Calculated properties

[DFT (r2SCAN)] spinel Sn3N4: volume = 13.2 Å3/atom
[DFT (PBE)] Ta2SrBaO6 (P4/mmm), -1.6% uniaxial strain along [100]: volume = 13.5 Å3/atom
[EAM (force field)] L10 FeNi (P4/mmm), +0.75% uniaxial strain along [001]: volume = 10.3 Å3/atom [expt.: unstrained FeNi (P4/mmm): volume = 11.49 Å³/atom (diffraction)]
[EAM (force field)] A15 AuZr3 (Pm-3n): volume = 23.0 Å3/atom [expt.: volume = 20.64 Å³/atom (diffraction)]
[DFT (r2SCAN)] In2Sr (P6/mmm): volume = 31.1 Å3/atom
[SevenNet-0+D3(BJ) (machine-learned potential)] TiSrO3 (Amm2): volume = 12.0 Å3/atom [expt.: TiSrO3 (Pm-3m): volume = 11.91 Å³/atom (diffraction)]
[DFT (PBEsol)] SiSn (Imm2): volume = 26.8 Å3/atom
[PET-MAD-S 1.6 (machine-learned potential)] Ga3PAs2 (P3m1): volume = 21.9 Å3/atom
[DFT (PBE)] CaFCl (P4/nmm), -1.5% biaxial strain in the (001) plane: volume = 17.7 Å3/atom [expt.: unstrained CaFCl (P4/nmm): volume = 17.23 Å³/atom (diffraction)]
[DFT (PBE)] B2 AlRu (Pm-3m): volume = 13.5 Å3/atom [expt.: volume = 13.39 Å³/atom (diffraction)]
[PET-OMAD-S (machine-learned potential)] ZrHfCN (P4/mmm): volume = 12.0 Å3/atom
[DFT (PBE)] HgPbSe2 (R-3m): volume = 27.1 Å3/atom
[vdW-DF-cx] ZnSnS2 (P4mm): volume = 21.8 Å3/atom
[DFT (PBE)] NiAs-type BaO, +0.5% biaxial strain in the (0001) plane: volume = 21.1 Å3/atom
[DFT (PBEsol)] V2O5 (I4/mmm): volume = 15.2 Å3/atom [expt.: V2O5 (Pmmn): volume = 12.65 Å³/atom (diffraction)]
[DFT (PBEsol)] HfTi4NbC6 (P3m1): volume = 10.5 Å3/atom